When Fe5Co2Ni3 in P4/mmm is calculated with PET-OMat-S (machine-learned potential), the bulk modulus is 155 GPa.
When TaNbB2 in Amm2 is calculated with DFT (PBEsol), the bulk modulus is 291 GPa.
We ran PET-MAD-S 1.6+D3(BJ) (machine-learned potential) on Al2 As3 B3 P2 in Cm and found that its bulk modulus is 104 GPa.
We ran PET-OMat-S (machine-learned potential) on Mg6SbPAs2 in Fmm2 and found that its bulk modulus is 43 GPa.
We ran GFN1-xTB (tight binding) on ordered GaAs0.75P0.25 in P-43m and found that its bulk modulus is 61 GPa.
We ran MACE-MPA-0 (machine-learned potential) on CsZnBAsPO8 in P1 and found that its bulk modulus is 26 GPa.
We ran PET-OMat-S (machine-learned potential) on Ge2 Ni1 Pd3 Si2 in Pm and found that its bulk modulus is 135 GPa.
We ran GFN1-xTB (tight binding) on Ge1 Hf1 N8 Si4 in Pm (remark: doubtful: the cell is unstable against strain in DFT) and found that its bulk modulus is 113 GPa.
Experimentally, Ge1 Se1 (Pnma) has a bulk modulus of 37.9 GPa. We ran rev-vdW-DF2 on Ge1 Se1 in R3m and found that its bulk modulus is 39 GPa.
When Mg1 O6 Ta1 V1 in Amm2 is calculated with MACE-MPA-0+D3(BJ) (machine-learned potential), the bulk modulus is 63 GPa.
We ran MACE-MPA-0 (machine-learned potential) on LaSc2GaO6 in R3 and found that its bulk modulus is 145 GPa.
When Ga1 In2 Sb3 in Imm2 is calculated with DFT (PBEsol), the bulk modulus is 47 GPa.